1. Ba2AgSb (Fm-3m), (110) plane strained biaxially by -0.5%: MACE-MPA-0 (machine-learned potential) softest optical mode frequency at q = 0 (negative if unstable) 57.64 cm⁻¹
2. BaSrTiSnO6 (F-43m), (001) plane strained biaxially by -1.5%: rigid-ion Morse (force field) cell volume per atom 13 Å³ per atom
3. IrNiGe2 (Pmn2_1), +1% (001) biaxial strain, out-of-plane dimension fixed: DFT (PBE) (remark: doubtful) density of states within about 0.2 eV of the Fermi energy 0.204 states/eV per atom
4. Ta3Ge4Si2 (C222), +2% axial strain in the [001] direction: r2SCAN meta-GGA calculated bandgap energy 0.0 eV
5. ScInGa2O6 (Cm), (001) plane strained biaxially by +3%: MACE-MPA-0 (machine-learned potential) strain energy 15.06 meV per atom, average of the two in-plane principal stresses (tension taken as positive) 6.446 GPa
6. Zr2Mo3C3Sn2 (P3m1), P = 3 GPa: PET-OMAD-S (machine-learned potential) cell volume per atom 17 Å³ per atom
7. Sr5Hg4Al (P4/mmm): DFT (PBEsol) density ρ 6.960 g cm⁻³, mean nearest-neighbour (NN) spacing 3.393 Å, a 3.933 Å, Hg-site bond distance averaged over the first neighbor shell 3.547 Å
8. ordered Ba0.5Sr0.5TiO3 (P4/mmm), +1.5% axial strain along [001] at fixed cross-section: DFT (PBE) softest optical mode frequency at q = 0 (negative if unstable) -244.2 cm⁻¹, mean high-frequency relative permittivity 6.577, long-wavelength index of refraction (isotropic average) 2.565 [expt.: Ba0.5Sr0.5TiO3 (alloy, Pm-3m): electronic permittivity = 5.48 (298 K, square of refractive index, film deposited at 50% OMR, refractive index squared), refractive index = 2.37 (film, at 600 nm, 298 K)]
9. ordered Sc0.5In0.5N (P3m1), (0001) plane strained biaxially by +3.6%: DFT (PBE) a 3.694 Å, c 5.254 Å, density ρ 5.023 g cm⁻³, mean nearest-neighbour (NN) spacing 2.151 Å, shortest Sc–neighbor distance in the first coordination shell 2.119 Å, first-shell Sc bond distance (max.) 2.167 Å
10. PbZnNCl (P3m1), +3% (0001) biaxial strain, out-of-plane dimension fixed: HSE06@PBE calculated E_g (direct) 2.692 eV
11. BaAl2 (Fd-3m): optB88-vdW (remark: doubtful) density of states within about 0.2 eV of the Fermi energy 0.504 states/eV per atom
12. ordered Si1.5Ge0.5C (P3m1), P = 5 GPa: DFT (PBEsol) a 3.018 Å, c 19.09 Å, density ρ 3.992 g cm⁻³, mean nearest-neighbour (NN) spacing 2.027 Å, shortest Ge–neighbor distance in the first coordination shell 2.433 Å, first-shell Ge bond distance (max.) 3.018 Å
13. In2GaAl3As6 (P3m1): DFT (PBE) single-crystal elastic constant C33 126.5 GPa, single-crystal elastic constant C44 26.98 GPa, ν (Hill average) 0.263, empirically estimated Vickers hardness 4.982 GPa, polycrystalline longitudinal elastic wave velocity v_l 4.771 km/s, isotropic aggregate V_S 2.704 km/s
14. Hf2SnC MAX phase (P63/mmc): optB88-vdW cell volume per atom 18 Å³ per atom
15. CuScO2 (R3m): r2SCAN meta-GGA (remark: doubtful: it includes the strain energy of another functional's geometry) formation enthalpy -2.2 eV/atom
16. In2Ga2As3F3 (R3): PET-MAD-S 1.6 (machine-learned potential) (remark: without LO-TO splitting) maximum zone-center phonon frequency (no LO-TO splitting) 290 cm⁻¹
17. CaF2-type CoSi2, +3% axial strain along [110] at fixed cross-section: DFT-LDA calculated bandgap energy 0.0 eV
18. GaAlNP (R3m): PBEsol+D3(BJ) cell volume per atom 15 Å³ per atom
19. ordered Cd0.5Zn0.5SnO3 (R3), -1.5% axial strain in the [11-20] direction: DFT (PBEsol) strain energy 1.645 meV per atom, σ_uniaxial (tensile > 0) -2.641 GPa
20. GaBGeO (P3m1), P = 10 GPa: DFT (PBE) density of states within about 0.2 eV of the Fermi energy 0.172 states/eV per atom
21. SrTiO3 (R3m): MACE-MPA-0 (machine-learned potential) G_H 63.56 GPa, E_VRH 163.9 GPa, single-crystal elastic constant C11 271.5 GPa, single-crystal elastic constant C12 85.98 GPa, single-crystal elastic constant C13 55.67 GPa, single-crystal elastic constant C33 237.0 GPa [expt.: SrTiO3 (Pm-3m): Young's modulus = 285 GPa; SrTiO3 (perovskite, Pm-3m): shear modulus = 116.78 GPa (298 K, Hill average of single-crystal elastic constants, ultrasonic pulse)]
22. Fe3Se4 (C2/m), (010) plane strained biaxially by +1.6%: DFT (PBE) density of states within about 0.2 eV of the Fermi energy 0.836 states/eV per atom, spin polarisation in the vicinity of the Fermi level -38.43 %, max. atomic spin moment m_s 1.660 μB [expt.: unstrained Fe3Se4 (monoclinic, pseudo NiAs type, C2/m): ordered moment = 2.27 μB (powder, for Fe, 4.2 K, Fe(2) site, 4(i), neutron diffraction)]
23. ordered Mg0.5Hg0.5Te5 (C2/m): SCAN calculated bandgap energy 0.0 eV
24. C40 CrSi2: DFT (PBE) formation enthalpy -0.4 eV/atom [expt.: formation enthalpy = -23.1 kcal/mol (298 K)]